Task: estimate the revPBE result for TiNbO$_{4}$ (P$\bar{4}$m2).
Answer: density of states within about 0.2 eV of the Fermi level 0.676 states/eV per atom, spin polarisation near the Fermi level 91.66 % and largest spin moment on one atom 0.479 μB

Task: estimate the PBE result for BaSrTa$_{2}$O$_{6}$ (P4/mmm).
Answer: volume 13.7 Å³ per atom

Q: What does r²SCAN+rVV10 give for VSe2 (P-3m1) (remark: not the ground state)?
A: The density of states within about 0.2 eV of the Fermi level is 0.421 states/eV per atom, the mean Fermi velocity is 2.670 10⁵ m/s, the spin polarisation near the Fermi level is 41.38 % and the largest spin moment on one atom is 1.155 μB.

Q: What does PBE give for V$_{2}$O$_{5}$ (divanadium pentoxide) (C2/m) (on the lattice of Ta2O5) (remark: without LO-TO splitting)?
A: The top optical phonon is 937 cm⁻¹.
In the lab, unstrained V2O5 (layered V2O5 (PDF 41-1426), Pmmn) shows a highest zone-centre phonon of 996 cm⁻¹ (powder, operando Raman spectroscopy).

Q: What does optB88-vdW give for CdZnSeTe (R3m) (-3.6% biaxial strain in the (10-10) plane)?
A: The energy relative to the unstrained cell is 18.73 meV/atom and the mean in-plane stress, positive in tension is -2.724 GPa.

Q: What does PBE+D3(BJ) give for InAlSe$_{2}$Te (Cm) (+0.75% uniaxial strain along [100])?
A: The longest distance from Te to its first shell of neighbours is 3.281 Å and the mean transverse strain is -0.179 %.

Q: What does PBE0 give for Li$_{4}$TeO$_{5}$ (P$\bar{1}$)?
A: The calculated smallest direct gap is 5.511 eV.

Q: What does PET-OMAD-S (machine-learned potential) give for α-gallium(III) phosphate (P3$_{1}$21)?
A: The volume is 13.0 Å³ per atom.
Experiment gives it a volume of 12.60 Å³/atom (173 K, diffraction).